tetragonal intermetallic Ru₂Al₃ (I4/mmm) by GGA-PBEsol -> intrinsic resistivity at 300 K 8.8 μΩ-cm
B2 MgAg (Pm-3m) by r2SCAN meta-GGA -> intrinsic resistivity at 300 K 3.8 μΩ-cm; vs measured: resistivity = 4.873 μΩ cm
face-centered cubic Hf by r2SCAN meta-GGA -> intrinsic resistivity at 300 K 30.2 μΩ-cm; vs measured: Hf (P63/mmc): resistivity = 29.4 μΩ cm (273 K, electrical conductivity)
AlB2-type TiB₂, (0001) in-plane biaxial strain of +2%, no out-of-plane cell relaxation by GGA-PBEsol -> intrinsic resistivity at 300 K 7.6 μΩ-cm; vs measured: unstrained TiB2 (P6/mmm): resistivity = 9 μΩ cm (298 K, probably sintered sample)
rock-salt TaC (Fm-3m), at 5 GPa by r2SCAN meta-GGA -> intrinsic resistivity at 300 K 18.0 μΩ-cm; vs measured: TaC (fcc, Fm-3m) at ambient pressure: resistivity = 30 μΩ cm (pyrolytic deposit)
Zr2TaHfN4 (P-6m2), on the lattice of Zr2TaNbN4 by GGA-PBEsol -> intrinsic resistivity at 300 K 27.6 μΩ-cm
4H-Au by GGA-PBEsol -> intrinsic resistivity at 300 K 2.7 μΩ-cm; vs measured: Au (fcc, Fm-3m): resistivity = 2.3 μΩ cm (293 K)
monoclinic intermetallic NbMo₃ (P2/m) by GGA-PBEsol -> intrinsic resistivity at 300 K 4.6 μΩ-cm
delta-Al₃Ni₂, [0001] axis strained uniaxially by +3% by r2SCAN meta-GGA -> intrinsic resistivity at 300 K 5.3 μΩ-cm
cubic intermetallic HfRh₃ (Pm-3m), (001) plane strained biaxially by -2.4% by GGA-PBEsol -> intrinsic resistivity at 300 K 10.6 μΩ-cm
rock-salt LaSe (Fm-3m) by GGA-PBEsol -> intrinsic resistivity at 300 K 18.3 μΩ-cm; vs measured: resistivity = 50 μΩ cm (NaCl type)
hexagonal MoP, ε = -1.5% along [11-20], all other strain components zero by GGA-PBEsol -> intrinsic resistivity at 300 K 9.7 μΩ-cm
AuIn2 (Fm-3m), -3% biaxial strain in the (001) plane, other dimensions held by GGA-PBEsol -> intrinsic resistivity at 300 K 5.9 μΩ-cm; vs measured: unstrained AuIn2 (Fm-3m): resistivity = 6.3 μΩ cm (273 K)
TaB (Cmcm) by GGA-PBEsol -> intrinsic resistivity at 300 K 8.6 μΩ-cm; vs measured: resistivity = 100 μΩ cm (rhombic)
CsCl-type ZrRu by r2SCAN meta-GGA -> intrinsic resistivity at 300 K 6.2 μΩ-cm
B2 RuGa (Pm-3m) by GGA-PBEsol -> intrinsic resistivity at 300 K 11.2 μΩ-cm
orthorhombic ordered Mo₀.₅W₀.₅C (Pmm2), m/n superlattice, m = 1, n = 1 by GGA-PBEsol (remark: doubtful) -> intrinsic resistivity at 300 K 9.3 μΩ-cm
CsCl-type MgLa by GGA-PBEsol -> intrinsic resistivity at 300 K 41.2 μΩ-cm
hcp Mg (P63/mmc), +1.5% biaxial strain in the (0001) plane by r2SCAN meta-GGA -> intrinsic resistivity at 300 K 4.4 μΩ-cm; vs measured: unstrained Mg (P63/mmc): resistivity = 4.35 μΩ cm (293 K, electrical conductivity)
C15 TaV2 (Fd-3m), +1% biaxial strain in the (001) plane by GGA-PBEsol -> intrinsic resistivity at 300 K 87.5 μΩ-cm
MoTaCN (P3m1) by GGA-PBEsol -> intrinsic resistivity at 300 K 41.0 μΩ-cm
β-LiAl (Fd-3m), -2% uniaxial strain along [110] by GGA-PBEsol (remark: doubtful: the k-mesh, or the interpolation on it, may be too coarse) -> intrinsic resistivity at 300 K 32.2 μΩ-cm; vs measured: unstrained LiAl (NaTl type, Fd-3m): resistivity = 10 μΩ cm (approximate value)
inverse perovskite Sc₃AlN by GGA-PBEsol -> intrinsic resistivity at 300 K 20.2 μΩ-cm; vs measured: Sc3AlN (Pm-3m): resistivity = 41.2 μΩ cm (single crystal, film, 295 K)
rock-salt HfC, [001] axis strained uniaxially by -1.5% by GGA-PBEsol -> intrinsic resistivity at 300 K 12.9 μΩ-cm; vs measured: unstrained HfC (Fm-3m): resistivity = 37 μΩ cm (295 K, handbook value)
ε-HfH₂ (I4/mmm), (001) plane strained biaxially by -1.6% by GGA-PBEsol -> intrinsic resistivity at 300 K 16.1 μΩ-cm
hexagonal titanium indium carbide Ti₂InC (P6₃/mmc) by GGA-PBEsol -> intrinsic resistivity at 300 K 11.7 μΩ-cm; vs measured: resistivity = 20 μΩ cm (polycrystal, 295 K)
tetragonal zirconium scandium nitride ZrScN₂ (P4/mmm), m/n superlattice, m = 1, n = 1 by r2SCAN meta-GGA -> intrinsic resistivity at 300 K 10.9 μΩ-cm
tetragonal ordered W₀.₂₅Mo₀.₇₅ (P4/mmm) by GGA-PBEsol -> intrinsic resistivity at 300 K 6.2 μΩ-cm
NaCl-type LaSb by GGA-PBEsol (remark: doubtful) -> intrinsic resistivity at 300 K 38.5 μΩ-cm
Nb2AlC MAX phase (P63/mmc) by GGA-PBEsol -> intrinsic resistivity at 300 K 16.2 μΩ-cm; vs measured: resistivity = 29 μΩ cm (300 K)
fluorite-type AuAl₂, (110) plane strained biaxially by +1.6% by GGA-PBEsol -> intrinsic resistivity at 300 K 6.1 μΩ-cm; vs measured: unstrained AuAl2 (Fm-3m): resistivity = 8 μΩ cm
AlB2-type ScB₂, under 3 GPa pressure by r2SCAN meta-GGA -> intrinsic resistivity at 300 K 8.3 μΩ-cm; vs measured: ScB2 (P6/mmm) at ambient pressure: resistivity = 55 μΩ cm (293 K, approximate, read from a figure)